Simulation summary

| Formula | Symmetry | System | Theory | Computed energy band gap [eV] | experiment |
|---|---|---|---|---|---|
| SnWMoS₆ | Cm | - | HSE06 | 0.92 | - |
| MoP₂ | Fd3̄m | - | mBEEF | 0.00 | MoP2 (orthorhombic Cmc21): band gap = 0 eV (metallic, no gap) |
| CsOsF₆ | R3̄m | - | HSE06 | 3.71 | - |
| Rb₃NaAuICl₂ | Pm | shear strain of +0.75% between the [100] and [010] directions | DSH+SOC | 4.59 | - |
| PbAg₂SiSTe₃ | Cm | - | HSE06 | 1.46 | - |
| InGa₂BSb₄ | Pm | biaxially strained by +3% in the (001) plane | MS-B86bl | 0.00 | - |
| Ga₂IBr | C2/m | - | r2SCAN+D3(BJ) | 0.80 | - |
| MgSc₂SiN₄ | I4̄2m | - | TASK | 3.57 | - |